[r²SCAN+D3(BJ)-ATM] NiAs-type baria: theoretical largest spacing between adjacent energy levels near the Fermi level = 2.904 eV, theoretical electronic gap between occupied and empty levels = 2.904 eV; vs experiment: BaO (rocksalt, Fm-3m): band gap 4.0 eV
[DFT-PBEsol] α-germanium(II) telluride, Te-site Sb (Sb_Te), 1 out of 16 (remark: doubtful): theoretical largest spacing between adjacent energy levels near the Fermi level = 0.360 eV, theoretical electronic gap between occupied and empty levels = 0.000 eV; vs experiment: undoped GeTe (R3m): optical gap 0.8 eV (crystalline, approximate absorption edge, probably Burstein-shifted above the true gap)
[DFT (LDA)] indium monophosphide, neutral interstitial F atom (F_i), cell size N_atoms = 32: theoretical largest spacing between adjacent energy levels near the Fermi level = 0.276 eV, theoretical electronic gap between occupied and empty levels = 0.000 eV; vs experiment: undoped InP (zinc blende, F-43m): band gap 1.34 eV (300 K)
[PBE+D3] Te2GeO6 [P2_1/c], O-site F (F_O) (site 1 of 3), doped with 8.33% fluorine: theoretical largest spacing between adjacent energy levels near the Fermi level = 1.662 eV, theoretical electronic gap between occupied and empty levels = 0.756 eV
[DFT-PBEsol] Cu2AlGaO4 [P-3m1], neutral Ga antisite on the Al site (Ga_Al), cell size N_atoms = 32: theoretical largest spacing between adjacent energy levels near the Fermi level = 1.115 eV, theoretical electronic gap between occupied and empty levels = 1.115 eV; vs experiment: undoped CuAl0.5Ga0.5O2 (alloy, R-3m): band gap 2.84 eV (optical absorption)
[HSE06@PBE] O3-NaRhO2, biaxially strained by -3% in the (0001) plane: theoretical largest spacing between adjacent energy levels near the Fermi level = 3.208 eV, theoretical electronic gap between occupied and empty levels = 3.208 eV; vs experiment: unstrained NaRhO2 (R-3m): band gap 1.8 eV (298 K, UV-vis diffuse reflectance)
[MS2] alpha-rubidium tetrafluoroaluminate [P4/mbm], Al-site Zn (Zn_Al), 1 out of 4: theoretical largest spacing between adjacent energy levels near the Fermi level = 6.633 eV, theoretical electronic gap between occupied and empty levels = 0.325 eV
[DFT-PBEsol] Al2AsSb [P-4m2], Ge substituting for As, 1 in 8: theoretical largest spacing between adjacent energy levels near the Fermi level = 0.626 eV, theoretical electronic gap between occupied and empty levels = 0.000 eV